{"compound": "FeLiPO₄", "space_group": "#62", "system": "under biaxial strain of -3% in the (001) plane", "method": "r2SCAN", "remark": "not the ground state", "magnetic moment [μB/atom]": 0.6, "observed": "unstrained FeLiPO4 (orthorhombic olivine, Pnma): saturation moment per atom 0.6286 μB (single crystal, in a saturating field, 5 K, pulsed-field magnetization)"}
{"compound": "SnHgSeTe", "system": "sheet, +2.25% biaxial strain in its plane", "method": "LDA", "remark": "doubtful", "ionization potential [eV]": 5.0}
{"compound": "AgLa", "space_group": "#221", "method": "PBEsol", "volume [Å³/atom]": 26, "observed": "volume 26.58 Å³/atom (diffraction)"}
{"compound": "W4Mo", "space_group": "R-3m", "system": "-1% biaxial strain in the (0001) plane", "method": "EAM (force field)", "energy relative to the unstrained cell [meV/atom]": 5.367, "mean in-plane stress, positive in tension [GPa]": -5.454}
{"compound": "FeNaO₂", "space_group": "#166", "system": "ferromagnetic", "method": "rev-vdW-DF2", "largest spin moment on one atom [μB]": 0.928, "observed": "FeNaO2 (β, Pna21): ordered moment 4.2 μB (for Fe, 290 K)"}
{"compound": "Ga6P5As", "space_group": "P3m1", "system": "+2% biaxial strain in the (0001) plane", "method": "PBE+D3", "energy relative to the unstrained cell [meV/atom]": 9.345, "mean in-plane stress, positive in tension [GPa]": 3.450}
{"compound": "Sn₂K₂AsSb", "space_group": "#156", "method": "GW (G₀W₀@PBE)", "remark": "doubtful: the step to a band edge, which was taken from another method's bands, may not hold here", "theoretical smallest direct gap [eV]": 0.327}
{"compound": "stishovite (SiO2)", "space_group": "P42/mnm", "system": "-1.5% uniaxial strain along [100]", "method": "BKS (force field)", "energy relative to the unstrained cell [meV/atom]": 2.803, "uniaxial stress, positive in tension [GPa]": -7.865}
{"compound": "SnO2", "space_group": "P42/nmc", "method": "HSE06", "theoretical smallest direct gap [eV]": 2.563, "observed": "SnO2 (P42/mnm): band gap 3.5 eV (approximate)"}
{"compound": "TiV2Co20Si6", "space_group": "Fm-3m", "method": "PBE", "largest spin moment on one atom [μB]": 1.070}
{"compound": "HfZr₂O₆", "space_group": "#139", "system": "pressure: 6 GPa", "method": "GLLB-SC", "theoretical band gap [eV]": 6.4}
{"compound": "zinc-blende GaAs", "space_group": "F-43m", "system": "-2% biaxial strain in the (110) plane", "method": "PBEsol", "lowest optical phonon at the zone centre (negative if imaginary) [cm⁻¹]": 268.3}
{"compound": "BeF2", "space_group": "Fm-3m", "method": "PBE", "density [g/cm³]": 3.278, "mean distance to the nearest neighbour [Å]": 1.977, "lattice constant a [Å]": 4.567, "shortest distance from Be to another atom [Å]": 1.977, "observed": "BeF2 (amorphous): density 1.98 g/cm³"}
{"compound": "WC-type MoN", "space_group": "#187", "system": "under biaxial strain of +2.4% in the (0001) plane", "method": "r2SCAN", "volume [Å³/atom]": 10, "observed": "unstrained MoN (P63mc): volume 10.01 Å³/atom (diffraction)"}
{"compound": "SnSi4C5", "space_group": "R3m", "method": "SevenNet-l3i5 (machine-learned potential)", "bulk modulus [GPa]": 209}
{"compound": "Pb₂SrBaO₆", "space_group": "#123", "method": "r2SCAN", "remark": "doubtful", "density of states within about 0.2 eV of the Fermi level [states/eV per atom]": 0.052}
{"compound": "6H-SiC", "system": "P63mc starting geometry (form 2)", "method": "revPBE", "remark": "doubtful: it includes the strain energy of another functional's geometry", "formation energy [eV/atom]": -0.3, "observed": "formation enthalpy -65.2 kJ/mol, or -0.338 eV/atom (6H, 298 K)"}
{"compound": "MnFe2B2O6", "space_group": "Pnnm", "method": "PBE+U", "volume [Å³/atom]": 10}
{"compound": "Rh₂Th", "space_group": "#227", "method": "r2SCAN", "density of states within about 0.2 eV of the Fermi level [states/eV per atom]": 0.897}
{"compound": "Al₄Se₃S", "space_group": "#156", "method": "PBE+D3(BJ)", "density [g/cm³]": 3.301, "mean distance to the nearest neighbour [Å]": 2.418, "lattice constant a [Å]": 3.685, "lattice constant c [Å]": 16.12, "mean distance from the Al site to its 4 nearest neighbours [Å]": 2.454}
{"compound": "GaInCu₂O₄", "space_group": "#12", "method": "r2SCAN", "theoretical band gap [eV]": 0.8}
{"compound": "LiBiSeTe", "space_group": "Pmn21", "system": "+2% uniaxial strain along [001]", "method": "PBEsol", "longest distance from Bi to its first shell of neighbours [Å]": 3.547, "mean transverse strain [%]": -0.345}
{"compound": "CdHgZnS3", "space_group": "P3m1", "system": "+2% biaxial strain in the (0001) plane, other dimensions held", "method": "PET-MAD-S 1.6 (machine-learned potential)", "lowest optical phonon at the zone centre (negative if imaginary) [cm⁻¹]": 30.36}
{"compound": "Ni₂Pt₂GeSi₃", "space_group": "#6", "system": "under biaxial strain of -0.8% in the (010) plane", "method": "PBEsol", "density of states within about 0.2 eV of the Fermi level [states/eV per atom]": 0.268, "energy relative to the unstrained cell [meV/atom]": 1.097, "mean in-plane stress, positive in tension [GPa]": -1.730}